GGA-PBEsol run on ScRh3 (space group P63/mmc, #194) finished: volume = 14.6 Å³/atom; vs measured: ScRh3 (Pm-3m): volume = 14.83 Å³/atom (diffraction)
HSE run on cesium hexafluoroosmate(V) (space group R-3m, #166), [1-100]–[11-20] shear strain: +3.6% finished: mean distance to the nearest neighbour = 2.036 Å, shortest distance from F to its first shell of neighbours = 1.879 Å, longest distance from F to its first shell of neighbours = 1.880 Å
LDA run on Al4NP3 (space group P3m1) finished: hole mass (harmonic mean over directions) = 0.429 m_e
PBEsol+SOC run on BaGa2 (space group I41/amd, #141) finished: density of states within about 0.2 eV of the Fermi level = 1.158 states/eV per atom
GGA-PBEsol run on Zr3RhCu2Al3 (space group P-62m, #189) (remark: without LO-TO splitting) finished: highest zone-center phonon frequency = 359 cm-1
DD-PBE0 run on KBiSTe (space group R3m) finished: computed smallest direct gap = 2.059 eV
HSE run on Zr6GaZn (space group P-6m2, #187) (remark: doubtful: it includes the strain energy of another functional's geometry) finished: formation energy = -0.19 eV/atom
GAM run on Ga2PAs (space group P21/m) finished: volume = 23.2 Å³/atom
WC run on Hg3Se2Te (space group P3m1, #156) finished: formation energy = -0.18 eV/atom
PET-MAD-S 1.6 (machine-learned potential) run on Ru2AlP (space group P4/mmm, #123) (remark: without LO-TO splitting) finished: highest zone-center phonon frequency = 413 cm-1
PET-OMat-S+D3(BJ) (machine-learned potential) run on silicon phosphide (space group P-3m1, #164), biaxially strained by +1% in the (0001) plane finished: energy relative to the unstrained cell = 2.266 meV/atom, mean in-plane stress, positive in tension = 1.858 GPa
MS1 run on RbPBr6 (space group C2/m, #12), under biaxial strain of +3% in the (001) plane, other dimensions fixed finished: computed smallest direct gap = 1.193 eV
AFQMC run on BaTe (space group Pm-3m) finished: bulk modulus = 38 GPa; vs measured: bulk modulus = 27.5 GPa (8-coordinate, high-pressure phase)
BLYP run on alpha-tin monosulfide (space group Pnma, #62), biaxially strained by +3% in the (100) plane (remark: doubtful: it relaxed to a cell whose proportions differ from the given one's by over 8%) finished: computed band gap = 1.60 eV; vs measured: unstrained SnS (Pnma): band gap = 1.07 eV
TM run on Ba2NiSbO6 (space group Fm-3m, #225) finished: formation energy = -2.07 eV/atom
SOGGA run on yuanjiangite (AuSn), -0.5% strain applied along the [11-20] axis (remark: doubtful: the k-mesh, or the interpolation on it, may be too coarse) finished: energy relative to the unstrained cell = -0.003 meV/atom, uniaxial stress, positive in tension = -0.073 GPa
BEEF-vdW run on La2CuAu (space group Amm2, #38) finished: volume = 27.4 Å³/atom
GGA-PBEsol run on Ti2Rh (space group I4/mmm, #139), biaxially strained by +0.5% in the (100) plane finished: volume = 14.9 Å³/atom
BEEF-vdW run on PbCdSn2Te4 (space group P2/m, #10), ε = -2.4% along [001], all other strain components zero finished: energy relative to the unstrained cell = 4.142 meV/atom, uniaxial stress, positive in tension = -1.599 GPa
MACE-MPA-0 (machine-learned potential) run on MnFe2Co3 (space group P4/mmm) (remark: without LO-TO splitting) finished: highest zone-center phonon frequency = 258 cm-1
GGA-PBEsol run on TaNbCu3Al3 (space group P4mm), +3% biaxial strain in the (001) plane, other dimensions held finished: lowest optical phonon at the zone centre (negative if imaginary) = 104.7 cm⁻¹
HSE run on Si4GeSn3 (space group Pmm2) finished: transverse speed of sound in a polycrystal = 3.217 km/s, elastic Debye temperature = 360.7 K
GGA-PBEsol run on Zn3HgSSe2Te (space group Pmm2) finished: formation energy = -0.50 eV/atom
GGA-PBEsol run on InAl (space group C2/m) finished: density of states within about 0.2 eV of the Fermi level = 0.424 states/eV per atom, mean Fermi velocity = 13.82 10⁵ m/s, Drude plasma energy (mean over directions) = 11.50 eV, resistivity times mean free path, ρλ (mean over directions) = 5.956 10⁻¹⁶ Ω m²
revTPSS run on AuIn2 (space group Fm-3m, #225) finished: volume = 23.3 Å³/atom; vs measured: volume = 22.91 Å³/atom (diffraction)
rev-vdW-DF2 run on AlSiS (space group R-3m), at 4 GPa finished: lowest optical phonon at the zone centre (negative if imaginary) = 82.82 cm⁻¹, mean lattice thermal conductivity at 300 K = 23.07 W/(m K), lattice thermal conductivity across the c axis at 300 K = 29.86 W/(m K), lattice thermal conductivity along the c axis at 300 K = 9.486 W/(m K), mean lattice thermal conductivity at 300 K with a single isotope of each element = 23.47 W/(m K)
PET-OMat-S (machine-learned potential) run on Na2LaScSeS3 (space group Pm, #6), biaxially strained by +1% in the (010) plane finished: energy relative to the unstrained cell = 1.221 meV/atom, mean in-plane stress, positive in tension = 0.815 GPa
r²SCAN run on NaScPb2O6 (space group R3), +1% biaxial strain in the (10-10) plane, other dimensions held finished: lowest optical phonon at the zone centre (negative if imaginary) = 121.1 cm⁻¹, mean electronic relative permittivity = 5.754, long-wavelength refractive index (mean over directions) = 2.399
r²SCAN run on Ca3AlN (space group Pm-3m, #221) finished: phonon-limited resistivity at 300 K = 27.6 μΩ cm
r²SCAN run on MgHg2WN4 (space group I-42m) finished: mean electron effective mass = 0.37 m_e
GGA-PBEsol run on MnNbVO6 (space group P1, #1), using the CuNbVO6 cell parameters finished: largest spin moment on one atom = 3.721 μB
GGA-PBEsol run on Ti2NbTa3N6 (space group R3, #146) finished: elastic constant C33 = 763.7 GPa, elastic constant C44 = 248.5 GPa, Poisson's ratio (Hill average) = 0.212, longitudinal speed of sound in a polycrystal = 7.592 km/s, transverse speed of sound in a polycrystal = 4.591 km/s, elastic Debye temperature = 694.5 K